{"formula": "W2MoS5Se", "case": "two-dimensional structure", "xc": "r²SCAN+rVV10", "computed Eg (direct) [eV]": 1.815}
{"formula": "LiLaTi2O6", "sg": "P4/mmm, No. 123", "xc": "MACE-MPA-0 (machine-learned potential)", "lowest ω_opt(Γ) (< 0 if imaginary) [1/cm]": -231.1}
{"formula": "HfSiO4", "sg": "Cmmm", "case": "at 3 GPa", "xc": "GGA-PBEsol", "lowest ω_opt(Γ) (< 0 if imaginary) [1/cm]": 131.8, "average electronic part of the relative permittivity": 4.307, "lab value": "HfSiO4 (phase not stated) at ambient pressure: electronic permittivity 3.8"}
{"formula": "TaC", "sg": "Fm-3m, No. 225", "case": "cell parameters taken from PaC", "xc": "r2SCAN meta-GGA", "DOS near EF (about ±0.2 eV) [states/eV per atom]": 0.510, "avg. Fermi velocity vF [10⁵ m/s]": 6.767}
{"formula": "Mg2TiSiO6", "sg": "R3, No. 146", "case": "-1% uniaxial strain parallel to [1-100]", "xc": "rigid-ion Morse (force field)", "energy difference ΔE with respect to the unstrained lattice [meV/atom]": 0.805, "applied uniaxial stress (σ > 0 for tension) [GPa]": -2.651}
{"formula": "HfSi5N8", "sg": "I-4", "xc": "GFN1-xTB (tight binding)", "single-crystal elastic constant C33 [GPa]": 246.6, "single-crystal elastic constant C44 [GPa]": 80.98}
{"formula": "hexagonal LaBr3", "sg": "P63/m", "xc": "vdW-DF2", "volume [Å³/atom]": 34.0, "lab value": "volume 30.98 Å³/atom (diffraction)"}
{"formula": "Nb4Cr4CN3", "sg": "Amm2, No. 38", "case": "+6.75% shear, axes [100] and [010]", "xc": "SevenNet-0 (machine-learned potential)", "energy difference ΔE with respect to the unstrained lattice [meV/atom]": 22.87, "tangential stress [GPa]": 10.11}